According to AM05, TiRuIrPt (Pmmm) has a V/N of 14 Å³ per atom.
According to r2SCAN meta-GGA, orthorhombic Cu₅Ti (Cmmm, no. 65) has a formation energy from the elements of 0.0 eV atom⁻¹.
According to GFN1-xTB (tight binding), hexagonal MoWS₂Se₂ (P6̄m2, no. 187) (remark: doubtful: it relaxed to a cell whose proportions differ from the given one's by over 8%) has a lowest zone-centre optic mode frequency (negative when imaginary) of 20.17 cm⁻¹.
At the GGA-PBEsol level, ilmenite cadmium metastannate (R3̄, no. 148) ((101̄0) in-plane biaxial strain of +1.2%) (remark: doubtful) shows a static dielectric constant of 13.
According to GGA-PBEsol, orthorhombic MgSrBaAs₂ (Cmc2₁, no. 36) (P = 0.5 GPa) (remark: doubtful) has a static dielectric constant of 17.
According to PBEsol+D3(BJ), Mg3HgS4 (P-43m) has a V/N of 23 Å³ per atom.
At the GFN1-xTB (tight binding) level, trigonal CGe₂Si₅ (P3m1, no. 156) (remark: without LO-TO splitting) shows an ω_max(Γ) of 504 cm⁻¹.
According to r2SCAN meta-GGA, rhombohedral Zn₂Hg₂MgTe₅ (R3m, no. 160) has a lowest zone-centre optic mode frequency (negative when imaginary) of 17.94 cm⁻¹ and an in-plane (⊥ c) lattice thermal conductivity at 300 K of 2.063 W/(m K).
According to revTPSS, MoRu5Al4 (P4/mmm) has a V/N of 14 Å³ per atom.
According to GGA-PBEsol, orthorhombic AuPd₄ (Immm, no. 71) ((010) in-plane biaxial strain of +1.5%) has a DOS near EF (about ±0.2 eV) of 1.788 states/eV per atom, an E(ε) − E(0) of 2.124 meV atom⁻¹ and a mean in-plane stress σ∥ (positive = tensile) of 1.369 GPa.
At the r²SCAN+rVV10 level, Y4ZrAl5 (P4/mmm) shows a formation energy from the elements of -0.4 eV atom⁻¹.
At the rVV10 level, monoclinic SnZrSSe₃ (Cm, no. 8) shows a unit cell dimension a of 6.642 Å, a lattice parameter b of 3.841 Å, a c of 12.19 Å, a crystallographic density Dx of 5.113 g/cc, a ⟨dNN⟩ of 2.700 Å and a Zr–neighbour distance averaged over the 6 closest atoms of 2.674 Å.
At the HSE06 hybrid DFT level, Cd2AsBr (I-42d) shows a unit cell dimension a of 6.267 Å, a c of 12.96 Å, a crystallographic density Dx of 4.956 g/cc and a ⟨dNN⟩ of 2.661 Å.
At the r2SCAN meta-GGA level, tetragonal AgBa₂ (I4/mmm, no. 139) shows a unit cell dimension a of 4.140 Å, a c of 15.31 Å, a crystallographic density Dx of 4.841 g/cc and a ⟨dNN⟩ of 3.511 Å.
At the HSE06 hybrid DFT level, LiBa4CuC2O10 (I-42m) (-0.75% uniaxial strain along [100]) shows a calculated band gap of 2.7 eV.
At the r²SCAN+SOC level, rhombohedral Al₄Pt₂Ru (R3̄m, no. 166) (remark: doubtful: it includes the strain energy of another functional's geometry) shows a formation energy from the elements of -1.0 eV atom⁻¹.
At the r2SCAN meta-GGA level, triclinic In₂YKI₃Cl₃ (P1, no. 1) (remark: doubtful: the cell and its end members may not have kept one structure) shows a mixing enthalpy with respect to R3 KYIn₂Cl₆ and R3 KYIn₂I₆ of -5.064 meV atom⁻¹.
According to r2SCAN meta-GGA, tetragonal InCuBaSi₂ (I4̄m2, no. 119) has a V/N of 22 Å³ per atom.
At the HSE06 hybrid DFT level, Mg2TiGa (P4/mmm) shows a second-order elastic constant C13 of 40.52 GPa, a second-order elastic constant C33 of 138.8 GPa, a second-order elastic constant C44 of 67.75 GPa, a Poisson's ratio (Hill) of 0.222, a longitudinal sound speed in the polycrystalline material of 6.094 km s⁻¹ and a transverse elastic wave velocity in the polycrystal of 3.641 km s⁻¹.
At the GGA-PBEsol level, CaC2-type barium dioxide (-3% axial strain in the [100] direction) shows a calculated smallest direct gap of 2.065 eV.
At the r²SCAN+rVV10 level, rhombohedral GaCo₃Sc₂ (R3̄m, no. 166) shows a formation energy from the elements of -0.3 eV atom⁻¹.
At the PBEsol+DMFT level, ilmenite-type zinc metatitanate ((0001) in-plane biaxial strain of -1.2%) shows a maximum long-time d-shell magnetic moment in the paramagnetic phase of 0.027 μ_B and a largest instantaneous d-electron local moment of 1.176 μ_B.
In the lab, Lu2Si2O7 (C2/m) shows an optical gap of 7.15 eV (10 K, exciton peak in synchrotron VUV luminescence excitation). At the HSE06 hybrid DFT level, monoclinic Lu₂Si₂O₇ (lutetium disilicate) (P2₁/c, no. 14) shows a calculated band gap of 6.7 eV.
According to r2SCAN meta-GGA, tetragonal Al₄PAsSb₂ (I4̄, no. 82) has a formation energy from the elements of -0.5 eV atom⁻¹.